Simulation summary

According to PBE+D3(BJ), Sn5MgO6 (space group P4mm) (+1.6% biaxial strain in the (001) plane) has an electron effective mass of 0.34 m0.
According to mBJ, HfTeO4 (space group Cmmm, no. 65) has a hole effective mass mh* harmonically averaged over directions of 2.268 m0.
According to PET-OMAD-S (machine-learned potential), A15 Ti3Sb (-1% axial strain in the [110] direction) has an E_strained − E_unstrained of 0.413 meV/atom and a uniaxial stress (tension positive) of -0.814 GPa.
According to DFT (PBE), WTiSi2 (space group Pmc21, no. 26) (remark: doubtful: it includes the strain energy of another functional's geometry) has a formation enthalpy of -0.36 eV per atom.
According to DFT (PBE), SiSn (space group Pm-3m, no. 221) has a mean Fermi speed of 13.18 10⁵ m/s and an E − E(P-3m1) of 222.7 meV/atom.
At the DFT (r2SCAN) level, NbZrO4 (space group P-4m2, no. 115) ((001) biaxial strain, ε = +2.4%) shows a computed bandgap energy of 0.00 eV.
According to DFT (PBE), Fe3Co4Ni2Ga3 (space group P-3m1, no. 164) has a theoretical density of 8.531 g/cc, a mean nearest-neighbour (NN) spacing of 2.460 Å, a lattice parameter a of 4.061 Å, a lattice parameter c of 9.944 Å and an average first-shell bond length around the Ga site of 2.611 Å.
According to WC, Pd3Cd3Bi2 (space group Pm, no. 6) has a total DOS at the Fermi energy of 0.444 states/eV per atom.
According to MACE-MPA-0 (machine-learned potential), SnSi2Ge3 (space group Imm2, no. 44) has a θD from the mean sound velocity of 299.1 K.
At the bond-order (force field) level, gallium monoarsenide ((001) biaxial strain, ε = -1%) shows a volume of 22.5 A^3/atom. In experiments on unstrained GaAs (F-43m), the volume is 22.59 Å³/atom (diffraction).
According to rev-vdW-DF2, AlBP2 (space group C2/m, no. 12) has a formation enthalpy of -0.24 eV per atom.
According to HSE06@PBE, SnPtS4 (space group P2/m) (+2% biaxial strain in the (001) plane) has a computed direct band gap of 1.772 eV.
According to r²SCAN+rVV10, MnFe3Pt2Co2 (space group Pmmm, no. 47) has a magnetization M of 2.18 Bohr magnetons per atom.
According to DFT (PBE), HfTi2N3 (space group C2/m, no. 12) ((001) biaxial strain, ε = +3%) has a volume of 10.8 A^3/atom.
At the GLLB-SC level, Al4PAs3 (space group Cm, no. 8) ((001) biaxial strain, ε = -0.75%) shows a hole effective mass mh* harmonically averaged over directions of 0.387 m0.
According to DFT (PBEsol), a nanosheet of CrMoO6 (remark: doubtful) has a CBM depth below vacuum of 7.50 eV.
According to PET-OMAD-S (machine-learned potential), WMoO6 (space group P6/mmm, no. 191) has a Hill-averaged shear modulus GH of 106.4 GPa, a modulus of elasticity (Hill average) of 264.4 GPa, an elastic constant C11 of 357.3 GPa, an elastic constant C12 of 83.38 GPa, an elastic constant C13 of 32.76 GPa and an elastic constant C33 of 537.0 GPa.
At the DFT (PBE) level, RuPtNi2Al8 (space group C2, no. 5) shows a volume of 15.3 A^3/atom.
According to DFT (PBEsol), tantalum(IV) carbide (space group P63/mmc, no. 194) has a volume of 12.9 A^3/atom. In experiments on TaC (Fm-3m), the volume is 11.04 Å³/atom (diffraction).
At the DFT (PBEsol) level, niobium diarsenide (space group Pa-3, no. 205) (remark: doubtful: it includes the strain energy of another functional's geometry) shows an E − E(C2/m) of 776.6 meV/atom.
According to DFT (r2SCAN), carborundum (space group P3m1, no. 156) has an E − E(P63mc) of 0.99 meV/atom.
According to rSCAN, Ta2Nb4O15 (space group Cm) (remark: doubtful: it includes the strain energy of another functional's geometry) has a formation enthalpy of -2.84 eV per atom.
At the PET-OMAD-S (machine-learned potential) level, Li6InAuS4 (space group R-3, no. 148) shows a volume of 17.9 A^3/atom.
At the SevenNet-0 (machine-learned potential) level, dinickel germanide (space group P63/mmc, no. 194) (external pressure of 6 GPa) shows a volume of 11.5 A^3/atom.